formula & space group & case & theory & remark & result & expt. \\
\hline
hexagonal SrP & P-62m, hexagonal & - & r2SCAN+rVV10 & - & calculated Kane energy EP of the lowest direct interband transition 0.20 eV; calculated energy of the absorption threshold above the fundamental gap 0.72 eV & - \\
La3AlO & Pm-3m & - & PBEsol, quasi-harmonic to first order & - & average linear thermal expansion coefficient at 300 K (PBEsol) 9.5 10⁻⁶/K; mean linear CTE (300–1000 K, PBEsol) 10.2 10⁻⁶/K; PBEsol Grüneisen parameter γ at 300 K 1.28; thermal pressure coefficient αK_T at 300 K (PBEsol) 2.05 MPa/K & - \\
LuMgCuAs2 & P3m1 & - & r2SCAN, on the structure from HSE06, of the electrons alone, at long wavelengths & - & refractive index n (r2SCAN) 3.566; r2SCAN birefringence 0.006 & - \\
monoclinic NbH3As2O9 & Cc, monoclinic & start: r²SCAN & G₀W₀@r2SCAN & - & smallest vertical quasi-particle gap at the G₀W₀ level with an r²SCAN reference 6.11 eV; Eg,dir − Eg (G0W0 on r2SCAN) 0.00 eV & - \\
BaBr2 & P4/n & temperature: 300 & Boltzmann equation in PET-MAD, on a structure that the potential relaxed and DFT didn't & - & orientationally averaged κph at T = 300 K from the BTE with MLIP force constants 0.51 W/m-K; maximum directional lattice thermal conductivity κ_lat at T = 300 K (BTE with MLIP force constants) 0.54 W/m-K; lattice contribution to the thermal conductivity at 300 K, minimized over direction (Boltzmann equation, ML interatomic potential) 0.44 W/m-K; lattice thermal conductivity anisotropy ratio κ_max/κ_min at 300 K (BTE, machine-learned potential) 1.23; mean lattice contribution to the thermal conductivity at 300 K with all elements monoisotopic (Boltzmann equation, machine-learnt potential) 0.51 W/m-K; phonon ⟨Γ/ω⟩ at 300 K (MLIP, BTE) 4.6 % & - \\
monoclinic Mg3Al2O6 & C2/m, monoclinic & - & DFT-r2SCAN & - & atomic volume 9.2 Å^3/atom & - \\
orthorhombic CsI3Cl2 & Amm2, orthorhombic & - & r2SCAN+rVV10 & - & lowest optical phonon frequency ω_opt(Γ) 27 cm⁻¹; highest phonon frequency at Γ with the non-analytical term correction 265 cm⁻¹ & - \\
tetragonal PtCu4Al2 & I4/mmm, tetragonal & - & DFT-r2SCAN & - & calculated band-gap energy 0.00 eV & - \\
vysotskite (PdS) & P42/m & - & r2SCAN+rVV10 & without LO-TO splitting & maximum zone-center phonon frequency (no LO-TO splitting) 395 cm⁻¹ & highest zone-centre phonon = 400.1 cm⁻¹ (tetragonal PdS, ceramic, 10 K, Raman scattering) \\
rhombohedral SrGe2O & R3m, rhombohedral & - & DFT-r2SCAN & - & ρ 4.84 g/cm3; atomization energy per atom 4.52 eV per atom & - \\
tetragonal InThSe & P4/nmm, tetragonal & - & DFT-r2SCAN & - & ρ 8.79 g/cm3; energy above the convex hull of competing phases 42 meV per atom; atomization energy per atom 4.87 eV per atom; total density of states (TDOS) at EF 0.51 per eV per atom & - \\
hexagonal cesium cadmium bromide & - & - & r2SCAN+rVV10 & without LO-TO splitting & maximum zone-center phonon frequency (no LO-TO splitting) 187 cm⁻¹ & - \\
tetragonal ordered Na0.5Li2.5Sb & P-4m2, tetragonal & - & DFT-r2SCAN & - & electronic dielectric constant 8.57; lowest optical phonon frequency ω_opt(Γ) -36 cm⁻¹; highest phonon frequency at Γ with the non-analytical term correction 365 cm⁻¹ & - \\
monoclinic ThOBr2 & P2_1/m, monoclinic & - & DFT-HSE06 & - & calculated smallest direct gap 5.18 eV & - \\
MgAlCrO4 spinel & Imma, orthorhombic & - & r2SCAN+U & - & minimum splitting between the top two valence bands near the VBM 0.00 eV; lowest hole effective mass in any crystal direction 1.82 m_e; separation ΔE between the top valence band and the next lower band at the hole band edge 0.00 eV; absolute CBM offset between spin channels 0.00 eV; energy separation between the VBM and the opposite-spin valence band edge 0.00 eV & - \\
Mg2Zn2Mo5N9 & R3m & - & DFT-r2SCAN & - & ρ 7.19 g/cm3; energy above the convex hull of competing phases 41 meV per atom; atomization energy per atom 5.01 eV per atom; total density of states (TDOS) at EF 0.18 per eV per atom & - \\